Simulation summary

In experiments on CaZnOS (P63mc), the band gap is 3.7 eV (experimental value quoted from Sambrook et al. 2007). Calculations on hexagonal calcium zinc oxysulfide (#186) with r2SCANh yield a calculated direct band gap of 4.07 eV.

With HSE06, we obtain for rock-salt barium telluride a calculated VBM–CBM gap of 2.32 eV.

With r2SCAN+D3, we obtain for RbY(TeO3)2 (Pnma) a formation energy per atom of -2.07 eV/atom.

When In2O3 (phase not stated) is measured, the Young's modulus is 160.03 GPa (film, 298 K, crystallised by plasma bombardment at -800 V bias, on glass, 30 nm indentation depth, nanoindentation). Calculations on bixbyite indium oxide with vdW-DF3-opt2 yield a shear modulus of a randomly oriented polycrystal of 58.3 GPa, a Young's modulus (isotropic average) of 155 GPa, an isotropic Poisson's ratio of 0.331, a c$_{11}$ of 230 GPa, a c$_{12}$ of 115 GPa and a c$_{13}$ of 115 GPa.